Simulation summary

the lithium gallium sulfide LiGaS$_{2}$ in I-42d, no. 122 was studied in HSE06, where its calculated electronic band gap equals 4.22 eV. In the lab, LiGaS2 (Pna21) shows a band gap of 4.15 eV.
Within HSE06, As4 Ga2 Si1 Zn1 in I-42m, no. 121 (biaxially strained by -1% in the (100) plane) is found to have a mean atomic volume of 22.0 Å³/atom.
Within PBEsol, ordered Cs$_{0.25}$Rb$_{0.75}$Te in Pm, no. 6 (remark: doubtful) is found to have an average high-frequency dielectric constant of 6.548 and a long-wavelength refractive index n$_{∞}$ averaged over polarisation directions of 2.559.
Ag1 Br1 Cl3 Na3 in Pm-3m, no. 221 was studied in HSE06, where its calculated electronic band gap equals 3.34 eV.
the strontium platinum oxide Sr$_{2}$PtO$_{4}$ in Cmmm, no. 65 was studied in MACE-MPA-0 (machine-learned potential), where its formation energy per atom equals -2.04 eV/atom.
Within r²SCAN, ordered In$_{0.5}$Ga$_{0.25}$Al$_{0.25}$Sb$_{0.75}$As$_{0.25}$ in P1, no. 1 (remark: without LO-TO splitting) is found to have a maximum zone-center phonon frequency (no LO-TO splitting) of 327 cm-1.
Ba1 O7 Te2 Zn1 in Ama2, no. 40 (biaxially strained by -3% in the (001) plane) was studied in r²SCAN, where its mean atomic volume equals 13.6 Å³/atom. Experiment gives unstrained Ba1 O7 Te2 Zn1 (Ama2) a volume of 14.12 Å³/atom (296 K, diffraction).
Cs2MgSiS4 in I-42m was studied in DD-r²SCANH, where its calculated electronic band gap equals 5.62 eV.
Be1 Cd1 Ge1 O4 in I-4, no. 82 was studied in r²SCAN, where its formation energy per atom equals -2.02 eV/atom.
intermetallic Cu$_{5}$In in C2/m, no. 12 was studied in PBEsol, where its DOS near E$_{F}$ (about ±0.2 eV) equals 0.320 states/eV per atom.
ordered Hf$_{0.25}$Zr$_{0.5}$Ti$_{0.25}$O$_{2}$ in P-42m, no. 111 was studied in RS-DDH, where its calculated minimum direct band gap equals 5.428 eV.
Within PBEsol, Ba1 Co1 O1 S1 in P2$_{1}$/m, no. 11 is found to have a magnetic moment of 0.00 μ_B/atom.
Within PET-MAD-S 1.6 (machine-learned potential), Ge4Sn2S4TeSe in Cm (-1% biaxial strain in the (001) plane) (remark: doubtful: it relaxed to a cell whose proportions differ from the given one's by over 8%) is found to have a strain energy E$_{s}$ of 0.852 meV/atom and a mean in-plane stress σ$_{∥}$ (positive = tensile) of -0.573 GPa.
Within OFR2, intermetallic ZrV$_{4}$W in F-43m, no. 216 (at p = 6 GPa) is found to have a DOS near E$_{F}$ (about ±0.2 eV) of 1.399 states/eV per atom.
Within r²SCAN, the magnesium zinc telluride MgZn$_{2}$Te$_{3}$ in Cmc2$_{1}$, no. 36 is found to have a density of 4.920 g/cc, a mean NN distance of 2.672 angstrom, an a of 4.383 angstrom, a unit cell dimension b of 23.03 angstrom, a lattice parameter c of 7.195 angstrom and a mean distance between the tellurium site and the 4 closest atoms of 2.700 angstrom.
Within r²SCAN, ordered In$_{0.5}$Ga$_{0.25}$Al$_{0.25}$Se in C2, no. 5 (biaxially strained by +1.5% in the (001) plane) is found to have a lowest zone-centre optic mode frequency (negative when imaginary) of 23.33 cm-1, an average high-frequency dielectric constant of 8.250 and a long-wavelength refractive index n$_{∞}$ averaged over polarisation directions of 2.872.
the bismuth selenide Bi$_{2}$Se$_{3}$ in P-3m1, no. 164 was studied in MACE-MPA-0+D3(BJ) (machine-learned potential), where its mean atomic volume equals 28.8 Å³/atom. In experiments on Bi2Se3 (R-3m), the volume is 28.38 Å³/atom (diffraction).
ordered InP$_{0.5}$As$_{0.5}$ in P3m1, no. 156 (biaxially strained by +1.2% in the (0001) plane) was studied in GFN1-xTB (tight binding) (remark: without LO-TO splitting), where its maximum zone-center phonon frequency (no LO-TO splitting) equals 337 cm-1.
Within HSE06, Co2 Fe1 Ru1 Sc2 Zr2 in I4mm, no. 107 (biaxially strained by +2.4% in the (001) plane) is found to have a mean atomic volume of 16.4 Å³/atom.
Within PBEsol, the copper aluminum tin oxide CuAlSn$_{2}$O$_{6}$ in R3, no. 146 (at p = 8 GPa) is found to have a mean atomic volume of 10.4 Å³/atom.
Within Hartree-Fock, Al2 As3 In2 N1 in P3m1, no. 156 is found to have a mean atomic volume of 22.8 Å³/atom.
Within WC, intermetallic YTi$_{2}$Rh$_{3}$ in P4/mmm, no. 123 (using the YHf$_{2}$Rh$_{3}$ cell parameters) (remark: doubtful) is found to have a DOS near E$_{F}$ (about ±0.2 eV) of 0.849 states/eV per atom.
Within rVV10, N1 Sb1 Te1 in P2$_{1}$/c, no. 14 (remark: without LO-TO splitting) is found to have a maximum zone-center phonon frequency (no LO-TO splitting) of 2278 cm-1.
Within r²SCAN, the potassium copper iridium hydride K$_{2}$CuIrH$_{6}$ in P-3m1, no. 164 (remark: without LO-TO splitting) is found to have a maximum zone-center phonon frequency (no LO-TO splitting) of 1971 cm-1.